First-principles data

[r2SCAN] RuPSe (P2_1/c): stiffness matrix element C44 = 102 GPa, stiffness matrix element C55 = 93.3 GPa, stiffness matrix element C66 = 111 GPa, stiffness matrix element C15 = 14.0 GPa, stiffness matrix element C25 = -14.0 GPa, stiffness matrix element C35 = -30.4 GPa
[r2SCAN] Cu4Ag3Au2 (C2/m): ω_p = 7.78 eV, RMS Fermi velocity = 11.2 ×10⁵ m/s, product of resistivity and mean free path = 9.40 ×10⁻¹⁶ Ω m², lowest Drude plasma frequency = 7.34 eV, largest intraband plasma frequency = 8.20 eV, ρ_0λ along the best axis = 8.69 ×10⁻¹⁶ Ω m²
[r²SCAN+rVV10] FrMnSe2 (C2/c): heat of formation = -1.05 eV atom⁻¹
[r2SCAN] YRe4B4 (P4_2/nmc): ω_p = 3.41 eV, RMS Fermi velocity = 2.94 ×10⁵ m/s, product of resistivity and mean free path = 13.6 ×10⁻¹⁶ Ω m², lowest Drude plasma frequency = 1.95 eV, largest intraband plasma frequency = 3.94 eV, ρ_0λ along the best axis = 10.4 ×10⁻¹⁶ Ω m²
[r²SCAN+U] CsRbMnF5 (Pmmm): energy above hull (E_hull) = 0.0 meV per atom, theoretical density = 3.78 g/cm3
[r2SCAN] Y2Pt3P (Fmmm): width of the hyperbolic frequency range = 0.00 eV, mean imaginary dielectric constant ε₂ due to interband transitions at wavelengths of 800 to 2500 nm = 44
[r2SCAN] CaPdGa (P-62m): ε_2^inter(0.5 eV) = 67, ε_2^inter(0.75 eV) = 66, ε_2^inter(1 eV) = 28, ε_2^inter(1.25 eV) = 25, ε_2^inter(1.5 eV) = 17, ε_2^inter(2 eV) = 12
[r2SCAN] IrSb2 (Pnnm): Ir 5d orbital occupancy per atom = 8.2, centroid of the occupied Ir 5d PDOS (E_F = 0) = -2.78 eV, Sb 5s orbital occupancy per atom = 1.7, centroid of the occupied Sb 5s PDOS (E_F = 0) = -9.42 eV, Sb 5p orbital occupancy per atom = 3.2, centroid of the occupied Sb 5p PDOS (E_F = 0) = -3.28 eV
[r2SCAN] FeNi12Sb3 (P4/mmm): total magnetic moment per atom = 0.38 μB/atom
[r2SCAN] Ag4Cu2F9 (C2/c): logarithmic derivative of the magnetic moment with respect to volume = 0.02, modulus of hydrostatic compression = 58.4 GPa
[r2SCAN] h-magnesium oxide: shear modulus = 67.9 GPa, Young's modulus = 175 GPa, negative ratio of transverse to axial strain = 0.29, theoretical density = 3.04 g/cm3, modulus of hydrostatic compression = 137 GPa, universal anisotropy factor A_U = 2.2; vs measured: MgO (Fm-3m): shear modulus = 128 GPa, Poisson's ratio = 0.18 (295 K, Voigt-Reuss-Hill average of measured elastic constants); MgO (cubic, Fm-3m): Young's modulus = 320 GPa; MgO (periclase, Fm-3m): density = 3.56 g/cm³ (synthetic), bulk modulus = 160.3 GPa
[r2SCAN] CaRhF5 (C2/c): VB1–VB2 splitting = 0.04 eV
[r2SCAN] Sc3Ni2Al7 (R-3m): ε_2^inter(0.5 eV) = 53, ε_2^inter(0.75 eV) = 28, ε_2^inter(1 eV) = 20, ε_2^inter(1.25 eV) = 19, ε_2^inter(1.5 eV) = 21, ε_2^inter(2 eV) = 23
[r2SCAN] CaNi2As2 (P-3m1): ε_2^inter(3 eV) = 3.4, ε_2^inter(5 eV) = 5.9
[r²SCAN+rVV10 shifted to the HSE06 gap] Cs2GeI2Br2 (I4/mmm): n_∞ = 2.22, optical permittivity ε_opt = 4.92, 589 nm refractive index = 2.40, long-wavelength birefringence = 0.130, birefringence Δn at 589 nm = 0.206, photon energy hν at the 1 per micron onset of direct absorption = 1.76 eV
[r2SCAN] RaBiAtO6 (P312): average Bader charge of Ra = 1.74 e, average Bader charge of Bi = 2.58 e, average Bader charge of At = 2.73 e, average Bader charge of O = -1.18 e
[r²SCAN+U+rVV10 shifted to the HSE06 gap] RbBa2Cr2Cl11 (I4/mmm): n_∞ = 1.81, optical permittivity ε_opt = 3.26, 589 nm refractive index = 1.85, long-wavelength birefringence = 0.007, birefringence Δn at 589 nm = 0.010, Abbe no. = 26
[r2SCAN] Ca2CuSn (P4/mmm): shortest Ca–Cu bond length = 3.08 Å, shortest Ca–Sn bond length = 3.31 Å
[r2SCAN] NaPtPaSe3 (Cmcm): VB1–VB2 splitting = 0.01 eV
[r²SCAN+rVV10 shifted to the HSE06 gap] C8H16Cl2O2Pt (C2/c): n_∞ = 1.72, optical permittivity ε_opt = 2.97, 589 nm refractive index = 1.76, long-wavelength birefringence = 0.112, birefringence Δn at 589 nm = 0.128, Abbe no. = 32
[r2SCAN] Cu3Au2Be2 (C2/m): real part of the dielectric function at 633 nm = -16, imaginary part of the dielectric constant at a wavelength of 633 nm = 14
[r2SCAN] FrAlO2 (Fd-3m): m_e* (DOS) = 0.29 m_e, conduction band effective density of states N_c at 300 K = 3.8e+18 cm⁻³, gap to the next-higher conduction band = 1.88 eV, hole effective mass = 2.0 m_e, density of states effective mass of holes = 10 m_e, effective density of states in the valence band at 300 K = 8e+20 cm⁻³
[r2SCAN] La2PdScO6 (C2/m): heat of formation = -2.95 eV atom⁻¹
[r²SCAN+U] ZnNiPdF6 (P-31c): shear modulus = 35.0 GPa, Young's modulus = 94.2 GPa, negative ratio of transverse to axial strain = 0.35, theoretical density = 5.26 g/cm3, modulus of hydrostatic compression = 98.6 GPa, universal anisotropy factor A_U = 0.98